Computed values

Task: estimate the DFT-PBEsol result for the (1 1 0) BeFeNiSi surface [F-43m, No. 216] (5.7 Å thick layer) (remark: doubtful).
Answer: work function φ 5.1 eV

Q: What does DFT-PBEsol give for the (1 0 1) LaRu2P2 surface [I4/mmm, No. 139] (11.3 Å thick layer)?
A: The work function φ is 4.7 eV.

Q: What does DFT-r2SCAN give for the (0 0 1) FeB-type manganese monoboride surface (4.1 Å thick layer) (remark: doubtful)?
A: The work function φ is 4.6 eV.

Q: What does DFT-PBE give for the (11-20) ZrWC surface [P3m1, No. 156] (7.8 Å thick layer)?
A: The work function φ is 3.3 eV.

Q: What does DFT-PBE give for the (1 0 0) PdNiGe2 surface [Pmn21, No. 31] (3.5 Å thick layer)?
A: The work function φ is 4.8 eV.

Task: estimate the r²SCAN+D3(BJ)-ATM result for a two-dimensional crystal of 1T-titanium ditelluride (1 layer thick).
Answer: work function φ 5.0 eV
Experiment gives TiTe2 (1T-CdI2 type, P-3m1) a work function of 5.5 eV ((001) face, very-low-energy electron diffraction).

Q: What does DFT-PBEsol give for a sheet of TaMoS4?
A: The work function φ is 6.0 eV.

Q: What does WC give for the (1 1 0) surface of niobium phosphide (NbP) [I41md, No. 109] (12.9 Å thick layer)?
A: The work function φ is 4.0 eV.

Q: What does DFT-PBEsol give for the (0001) AuAg3 surface [P63/mmc, No. 194] (7.1 Å thick layer)?
A: The work function φ is 4.9 eV.

Task: estimate the DFT-PBEsol result for the (10-10) hcp palladium surface (9.4 Å thick layer) (remark: doubtful: the cells may differ in a second way, such as a distortion that only some of them made, so their differences needn't come from the stated change).
Answer: work function φ 5.3 eV
Measurements on Pd (phase not stated) find a work function of 5.2 eV (approximate, in vacuum).

Task: estimate the r²SCAN+rVV10 result for the (1 0 0) orthorhombic nickel germanide surface (10.6 Å thick layer).
Answer: work function φ 4.8 eV

Q: What does DFT-PBEsol give for the (010) surface of Nb2AsP [Imm2] (6.8 Å film)?
A: The work function φ is 4.7 eV.

Task: estimate the DFT-PBEsol result for the (11-20) Ge5Si2C surface [P3m1, No. 156] (5.7 Å thick layer).
Answer: work function φ 4.7 eV

Q: What does DFT-r2SCAN give for the (11-20) ZrNbCN surface [R3m, No. 160] (6.4 Å thick layer)?
A: The work function φ is 3.3 eV.

Q: What does DFT (LDA) give for the (1 0 0) CoNi2Si6 surface [Immm, No. 71] (5.7 Å thick layer)?
A: The work function φ is 5.1 eV.

Q: What does DFT-PBEsol give for the (0 1 0) NiNbO4 surface [P2/c, No. 13] (10.9 Å thick layer)?
A: The work function φ is 7.4 eV.

Q: What does DFT (LDA) give for a two-dimensional crystal of ordered W0.5Mo0.5O3 [Amm2, No. 38] (3-layer stack) (remark: doubtful)?
A: The work function φ is 9.0 eV.

Q: What does PBEsol+U give for the (1 1 0) surface of niobium iron antimonide (NbFeSb) [F-43m, No. 216] (8.4 Å thick layer) (remark: doubtful)?
A: The work function φ is 4.3 eV.

Task: estimate the DFT (LDA) result for the (1 0 0) Co2NiSi6 surface [Immm, No. 71] (7.5 Å thick layer).
Answer: work function φ 5.2 eV

Q: What does DFT (LDA) give for the (0 1 0) CoNiGeSi surface [Pmc21, No. 26] (5.8 Å thick layer)?
A: The work function φ is 4.6 eV.

Q: What does DFT-PBEsol give for a sheet of Ti3WTe6S2 (remark: doubtful)?
A: The work function φ is 5.0 eV.

Q: What does DFT-PBEsol give for the (1 0 0) Ba3Ge2 surface [P43212, No. 96] (12.5 Å thick layer)?
A: The work function φ is 2.5 eV.

Task: estimate the DFT (LDA) result for the (0 0 1) pyrite-type palladium diselenide surface (6.1 Å thick layer).
Answer: work function φ 5.2 eV
Measurements on PdSe2 (puckered pentagonal layered, Pbca) find a work function of 4.88 eV (film, 20 layers, Kelvin probe force microscopy).

Task: estimate the DFT-PBEsol result for the (1 0 1) HfWO4 surface [P4/mmm, No. 123] (5.7 Å thick layer).
Answer: work function φ 3.7 eV